At the GGA-PBEsol level, Ga3AlN4 (space group Cm) (+3% uniaxial strain along [001]) shows an a-axis length of 11.68 Å, a lattice constant b of 3.137 Å, a lattice constant c of 5.641 Å, a density of 5.362 g/cc, a nearest-neighbor distance averaged over all atoms of 1.930 Å and a distance from gallium to the closest atom in its first coordination shell of 1.944 Å.
At the GGA-PBE level, LiCuCl$_2$ (space group R$\bar{3}$m) shows an E$_f$ of -1.02 eV/atom.
According to r2SCAN meta-GGA, Fe$_2$PbSb$_3$O$_8$ (space group Ama2) has a calculated gap between occupied and unoccupied bands at the sampled k-points (may overestimate the band gap, reported as 0 below 0.1 eV) of 0.00 eV.
At the r2SCAN meta-GGA level, InSb (space group Pa$\bar{3}$) shows an atomic volume of 32.1 A^3/atom. Experiment gives InSb (F-43m) a volume of 34.12 Å³/atom (diffraction).
At the rSCAN level, a freestanding sheet of Ga$_2$Se$_2$Te shows an electronic density of states near the Fermi level (within about 0.2 eV) of 0.243 states/eV per atom.
At the rev-vdW-DF2 level, BiSbTe3 (space group R3m) (remark: doubtful: the gap is so narrow that the bands may be crossed or inverted) shows a calculated smallest direct gap of 0.106 eV.
According to GGA-PBE, 6H-SiC (space group P63mc) (started as P63mc (form 1)) has an a-axis length of 3.095 Å, a lattice constant c of 15.19 Å, a density of 3.172 g/cc, a nearest-neighbor distance averaged over all atoms of 1.895 Å and a minimum pair distance r$_{min}$ around Si sites of 1.894 Å. Measurements on SiC (P63mc) find a = 3.08, c = 15.12 Å (6H, 298 K) and a density of 3.22 g/cm³ (6H, ceramic, commercial pressure-densified, proprietary additives).
At the GGA-PBEsol level, Cs$_2$SnI$_6$ double perovskite shows an a-axis length of 11.56 Å, a density of 4.932 g/cc, a nearest-neighbor distance averaged over all atoms of 3.142 Å, a distance from cesium to the closest atom in its first coordination shell of 4.086 Å and a maximum first-shell Cs–neighbour separation r$_{max}$ of 4.086 Å. As measured, it has a = 11.653 Å (powder, diffraction).
At the rev-vdW-DF2 level, fcc Ti shows an electronic density of states near the Fermi level (within about 0.2 eV) of 1.694 states/eV per atom, a mean magnitude of the group velocity on the Fermi surface of 3.500 10⁵ m/s, an arithmetic mean of the Voigt and Reuss shear moduli of 36.61 GPa, a VRH-averaged elastic modulus E of 99.14 GPa, an elastic stiffness constant C$_{11}$ of 139.2 GPa and an elastic stiffness constant C$_{12}$ of 100.1 GPa. Experimentally, Ti (P63/mmc) has a shear modulus of 43.4 GPa (single crystal, Hill average of measured single-crystal constants) and a Young's modulus of 120 GPa (typical value).
At the MACE-MPA-0 (machine-learned potential) level, NiO$_2$ (space group Fd$\bar{3}$m) shows an atomic volume of 10.4 A^3/atom.
At the GFN1-xTB (tight binding) level, Si$_2$CGe (space group I$\bar{4}$2d) ((001) in-plane biaxial strain of +2%) shows a strain energy of 7.000 meV atom⁻¹ and a half-trace of the in-plane stress tensor (compression negative) of 3.418 GPa.
According to GGA-PBEsol, TiSi3O8 (space group P3m1) (-1.2% uniaxial strain along [1-100]) has a strain energy of 0.977 meV atom⁻¹ and a uniaxial stress (tension positive) of -1.300 GPa.
At the PET-MAD-S 1.6 (machine-learned potential) level, PtNiGeSi (space group Pmn2$_1$) ((100) in-plane biaxial strain of +2.4%) shows an atomic volume of 14.5 A^3/atom.
According to MACE-MPA-0 (machine-learned potential), rhombohedral perovskite BiAlO$_3$ (input structure in space group R3c) has an E$_f$ of -2.23 eV/atom.
According to GGA-PBEsol, Cd$_2$ZnS$_3$ (space group C2) ((001) in-plane biaxial strain of -1%) has a maximum first-shell S–neighbour separation r$_{max}$ of 2.518 Å and a perpendicular strain ε$_⊥$ along the (001) normal of 1.195 %.
At the MACE-MPA-0 (machine-learned potential) level, MoSi$_2$C$_3$ (space group Imm2) (-0.75% strain applied along the [100] axis) shows a strain energy of 0.559 meV atom⁻¹ and a uniaxial stress (tension positive) of -2.094 GPa.
According to PW91, Co3Cu (space group Pmmm) (remark: doubtful: it includes the strain energy of another functional's geometry) has an E$_f$ of 0.12 eV/atom.
At the r2SCAN meta-GGA level, MnPd$_3$O$_4$ (space group Pm$\bar{3}$n) shows a maximum site-projected spin moment of 4.580 μB.
According to r2SCAN meta-GGA, Cd2CrO4 (space group I4/mmm) has an electronic density of states near the Fermi level (within about 0.2 eV) of 0.307 states/eV per atom, a spin polarization P close to the Fermi level of 99.53 % and a maximum site-projected spin moment of 2.023 μB.
At the PET-MAD-S 1.6 (machine-learned potential) level, InGa2AlSb4 (space group R3m) (+1.5% biaxial strain in the (0001) plane) shows an atomic volume of 31.3 A^3/atom.
At the revPBE+D3(BJ) level, InGa$_3$Se$_4$ (space group P3m1) shows a hole effective mass (harmonic mean over directions) of 0.167 m₀.
According to PBE+D3, GeSiO$_4$ (space group Pmn2$_1$) (shear strain of +3% between the [001] and [100] directions) has a calculated band gap of 2.78 eV.
At the Tersoff (force field) level, low quartz (SiO$_2$) (+2.4% strain applied along the [0001] axis) shows an atomic volume of 13.8 A^3/atom. Measurements on unstrained SiO2 (P3121) find a volume of 12.56 Å³/atom (diffraction).
At the GGA-PBE level, HfTiSi$_2$ (space group P2$_1$/m) shows an electronic density of states near the Fermi level (within about 0.2 eV) of 0.283 states/eV per atom.
According to GGA-PBEsol, rutile VO2 (space group P42/mnm) (+2% biaxial strain in the (001) plane, other dimensions held) has a nearest-neighbor distance averaged over all atoms of 1.917 Å, a distance from oxygen to the closest atom in its first coordination shell of 1.917 Å and a maximum first-shell O–neighbour separation r$_{max}$ of 1.968 Å.
At the PBE+U level, Na$_2$CuNiF$_6$ (space group P4mm) shows a total magnetic moment per atom of 0.00 Bohr magnetons per atom.
According to EAM (force field), Fe$_3$Co$_2$Ni (space group Cmmm) (remark: doubtful: it relaxed to a cell whose proportions differ from the given one's by over 8%) has an atomic volume of 11.4 A^3/atom.
At the GGA-PBEsol level, AgNiCu2 (space group P4mm) (on the lattice of CoNiCu2) shows a nearest-neighbor distance averaged over all atoms of 2.408 Å and an avg. NN distance at the Ag site (12 neighbors) of 2.554 Å.
At the revPBE level, chalcopyrite LiInS$_2$ shows a hole effective mass (harmonic mean over directions) of 0.642 m₀.
According to r2SCAN meta-GGA, PbSn (space group P4/mmm) has an a-axis length of 3.158 Å, a lattice constant c of 6.214 Å, a density of 8.733 g/cc, a nearest-neighbor distance averaged over all atoms of 3.107 Å and a minimum pair distance r$_{min}$ around Pb sites of 3.107 Å.
According to WC, RuNiAl$_2$ (space group P4/mmm) (-1.5% strain applied along the [100] axis) has an atomic volume of 12.6 A^3/atom.
According to GGA-PBE, WPt (space group Cmmm) (in the unit cell of WAg) has an electronic density of states near the Fermi level (within about 0.2 eV) of 1.221 states/eV per atom and a mean magnitude of the group velocity on the Fermi surface of 4.460 10⁵ m/s.